Computed values

At the LDA level, Rh7Au2 (P-31m) shows an atomic volume of 14.0 Å³ per atom. According to SOGGA, monoclinic Ni4InGa5 (Cm) has an atomic volume of 14.0 Å³ per atom. At the r²SCAN level, trigonal LaNaSeSO8 (P3m1) shows an atomic volume of 15.1 Å³ per atom. According to PBEsol, Ba2MnP2O8 (C2/m) has an atomic volume of 16.1 Å³ per atom. Experiment gives Ba2MnP2O8 (P21/c) a volume of 14.89 Å³/atom (diffraction). At the rVV10 level, triclinic C10H3Br2Cl2IN2 (P1) (pressure: 1 GPa) shows an atomic volume of 15.3 Å³ per atom. In experiments on C10H3Br2Cl2IN2 (P1) at ambient pressure, the volume is 16.71 Å³/atom (110 K, diffraction). According to PET-OMAD-S (machine-learned potential), Ga4Al3InAs6Sb2 (Cm) has an atomic volume of 24.9 Å³ per atom. According to OFR2, cubic BiTe (bismuth monotelluride) (Fm-3m) has an atomic volume of 32.7 Å³ per atom. Experiment gives BiTe (Fm-3m) a volume of 33.85 Å³/atom (diffraction). According to mBEEF, trigonal InMnVBr6 (P312) has an atomic volume of 30.2 Å³ per atom. At the PBEsol level, Ba4PbBr10 (I4/m) shows an atomic volume of 35.9 Å³ per atom. According to PBEsol, FeIr3Pd3 (Cm) (remark: not the ground state) has an atomic volume of 13.9 Å³ per atom. According to r²SCAN, BiPb2TaO6 (I4/m) has an atomic volume of 15.0 Å³ per atom. According to PET-MAD-S 1.6 (machine-learned potential), orthorhombic W4Ir2PtAg (Pmm2) (under biaxial strain of +0.5% in the (001) plane) has an atomic volume of 15.3 Å³ per atom.